In the lab, CsTiF4 (P4/nmm) shows a volume of 16.91 Å³/atom (diffraction). According to r²SCAN, tetragonal CsTiF4 (cesium titanium fluoride) (P4/mbm) has a volume of 17.1 Å³ per atom.
According to r²SCANh, rhombohedral Ca2ZrTiO6 (calcium zirconium titanium oxide) (R3) has a volume of 12.8 Å³ per atom.
According to r²SCAN+D4, triclinic (POBr3)(P4O8) (P1) has a density of 2.77 g/cm³ and an energy above competing phases of 92 meV/atom.
According to r²SCAN+U, monoclinic MgFe4MoO8 (magnesium iron molybdenum oxide) (C2/m) has a volume of 11.0 Å³ per atom.
According to r²SCAN+rVV10, monoclinic MnAs2Se2S2 (C2/c) has an energy of formation of -0.38 eV per atom.
According to r²SCAN, MgSn2F6 (P21/c) has an energy above competing phases of 27 meV/atom.
According to mBJ, cubic Cs2TlBiF6 (cesium thallium bismuth fluoride) (Fm-3m) has a computed excess of the least direct gap over the band gap in mBJ of 0.00 eV.
According to r²SCAN+rVV10, CoFeMoO6 (P-421m) has a largest altermagnetic splitting of 0.43 eV, a mean altermagnetic splitting of 0.084 eV and a lead of the best altermagnetic order over the best other of -0.3 meV per magnetic atom.
At the r²SCAN level, baddeleyite-type NbON (P21/c) shows a net moment of 0.00 μB per atom.
At the GGA-PBE level, triclinic Ti9O (titanium oxide) (P-1) shows a volume of 16.0 Å³ per atom.
At the r²SCAN level, ReCoNi2 (Pmmn) (no spin) shows an energy of formation of 0.09 eV per atom.
At the r²SCAN level, Pt2CuAl (Cmmm) shows a volume of 13.8 Å³ per atom.
At the GGA-PBE level, tetragonal Re4PdAl3 intermetallic (P4/mmm) shows a density of 13.44 g/cm³, an energy above competing phases of 18 meV/atom, a cohesive energy of 6.06 eV/atom and a states at Fermi level of 0.42 per eV per atom.
According to r²SCAN, CaReB4 (Cmmm) has a net moment of 0.00 μB per atom.
According to r²SCAN+rVV10, TlLuS2 (R-3m) has a density of 7.45 g/cm³, an energy above competing phases of -46 meV/atom and a cohesive energy of 4.94 eV/atom.
According to GGA-PBE, tetragonal ZrCrSi (zirconium chromium silicide) (P4/nmm) has a net moment of 0.00 μB per atom.
At the r²SCAN level, orthorhombic TbNiAl2 intermetallic (Cmcm) shows a density of 6.34 g/cm³, an energy above competing phases of -33 meV/atom and a states at Fermi level of 0.40 per eV per atom.
According to HSE, orthorhombic Mg3Be2Te5 (magnesium beryllium telluride) (Cmc21) has a computed band gap of 3.45 eV.
According to r²SCAN, Sr3P4 (Fdd2) has a density of 3.51 g/cm³, an energy above competing phases of -16 meV/atom and a cohesive energy of 3.85 eV/atom.
According to r²SCAN, monoclinic ScMnCo2Si2 (scandium manganese cobalt silicide) (P21/m) has a largest atomic moment of 3.58 μB, a magnetisation of 0.00 T, a size of the spin polarisation at Fermi level of 0.0 % and a lead of parallel spins over the best other order of -15.6 meV per magnetic atom.
At the GGA-PBE level, orthorhombic BaU2Te6 (barium uranium telluride) (Immm) shows a density of 7.38 g/cm³, an energy above competing phases of 23 meV/atom, a cohesive energy of 4.06 eV/atom and a states at Fermi level of 0.75 per eV per atom.
Experiment gives GeAs (tetragonal high-pressure phase (distorted NaCl), quenched, I4mm) a density of 6.1 g/cm³ (X-ray density). At the r²SCAN+D4 level, GeAs (P63mc) shows a density of 5.13 g/cm³ and an energy above competing phases of 111 meV/atom.
Experiment gives MgS (Fm-3m) a volume of 17.61 Å³/atom (diffraction). According to r²SCAN, zinc-blende MgS has a volume of 22.7 Å³ per atom.
According to GGA-PBE, LaHTe (P-6m2) has a density of 6.44 g/cm³ and a cohesive energy of 4.25 eV/atom.
When BaZn2As2 (Pnma) is measured, the volume is 23.19 Å³/atom (diffraction). At the r²SCAN+rVV10 level, tetragonal BaZn2As2 (barium zinc arsenide) (P4/mmm) shows a volume of 23.6 Å³ per atom.
At the r²SCAN+rVV10 level, PbBiO2Br (I4mm) shows a volume of 20.2 Å³ per atom.
According to r²SCAN, hexagonal Sr2Cu3Ga intermetallic (P6/mmm) has a volume of 22.9 Å³ per atom.
At the r²SCAN, at 0 K, by one route level, orthorhombic KHF2 (Cmc21) shows a spontaneous polarisation of 20.5 μC/cm².
At the r²SCAN level, cubic TaOsGe (tantalum osmium germanide) (F-43m) shows a shear modulus of 47 GPa and a Young's modulus of 132 GPa.
At the r²SCAN level, orthorhombic CsAgTe (cesium silver telluride) (Cmcm) shows a computed band gap of 2.07 eV.
Experimentally, GaCl3 (phase not stated) has a density of 2.47 g/cm³ (solid). According to r²SCAN+D4, monoclinic GaCl3 (gallium chloride) (C2/m) has a density of 2.51 g/cm³ and an energy above competing phases of -154 meV/atom.
According to r²SCAN, orthorhombic Li2BaMn2As3 (lithium barium manganese arsenide) (Cmc21) has an energy of formation of -0.82 eV per atom.